DFT results

Formula & Symmetry & lab value & Theory & Remark & Result \\
\hline
K3CaY3Sc6Ni6Bi8Se3 & P3m1 & - & r2SCAN+rVV10 & - & average volume per atom 26 Å^3/atom \\
CaPbV2O8 & Cc & - & r2SCAN+U & - & average volume per atom 13 Å^3/atom \\
(10-11) Nb$_{2}$Co$_{3}$Ge surface & No. 194 & - & r2SCAN & - & surface energy σ 2.5 J m⁻² \\
ZnGe$_{2}$P$_{2}$ & No. 141 & - & r2SCAN & - & volumetric mass density 4.40 g/cc; formation energy with respect to competing phases 51 meV per atom; E$_{coh}$ per atom 3.38 eV atom⁻¹ \\
K2Cu2Ni3AlO12 & C2/m & - & r2SCAN & the magnetic order is undecided & magnetic moment per atom 0.1 Bohr magnetons per atom \\
(10-14) CuZnScO$_{3}$ surface & No. 160 & - & r2SCAN & - & surface energy σ 1.3 J m⁻² \\
CuMg$_{2}$GaW$_{4}$O$_{16}$ & No. 13 & - & HSE06 & - & computed bandgap energy 2.2 eV \\
Al$_{8}$NbMo$_{3}$N$_{16}$H$_{8}$ & No. 194 & - & r2SCAN & - & volumetric mass density 3.98 g/cc; formation energy with respect to competing phases 67 meV per atom; E$_{coh}$ per atom 5.07 eV atom⁻¹; total density of states (TDOS) at E$_{F}$ 0.04 per eV per atom \\
CaCl2 & Pa-3 & CaCl2 (Pnnm): volume 28.09 Å³/atom (diffraction) & r2SCAN+rVV10 & - & average volume per atom 25 Å^3/atom \\
(10-1) AuAl surface & No. 11 & - & LDA & - & surface energy σ 1.0 J m⁻² \\
(001) Hf$_{26}$N$_{35}$ surface & No. 12 & - & r2SCAN & - & surface energy σ 1.2 J m⁻² \\
(120) ordered AlSb$_{0.5}$As$_{0.5}$ surface & No. 26 & - & r2SCAN+rVV10 & - & surface energy σ 0.8 J m⁻² \\